formula, symmetry, theory, remark, volume [Å³ per atom], measured
BePbSb₂, I-42d, HSE06 hybrid DFT, -, 29.0, -
Cd₄Se₃O, P-43m, PBEsol+D3, -, 23.9, -
Ca₂MgY, P4mm, mBEEF, -, 35.4, -
Hf₃TiRh₄Bi₄, P-43m, AM05, -, 20.8, -
WTiMo₂C₄, Pmm2, r2SCAN meta-GGA, -, 10.5, -
YSc₂In₃N₆, P-3m1, PET-OMat-S (machine-learned potential), -, 12.8, -
delafossite silver gallate, R-3m, SevenNet-l3i5 (machine-learned potential), -, 12.6, "AgGaO2 (Pna21): volume 13.59 Å³/atom (293 K, diffraction)"
MgB₂C₂, Pnnm, DFT (PBEsol), -, 9.2, -
TiHf₂, Cmmm, HSE06 hybrid DFT, -, 21.0, -
Ti₂TaC₂, C2/c, MACE-MPA-0 (machine-learned potential), -, 12.3, -
Ge₄TeSeS₄, P1, HSE06 hybrid DFT, doubtful: it relaxed to a cell whose proportions differ from the given one's by over 8%, 34.9, -
chalcopyrite copper aluminum telluride, -, PET-OMAD-S (machine-learned potential), -, 27.0, -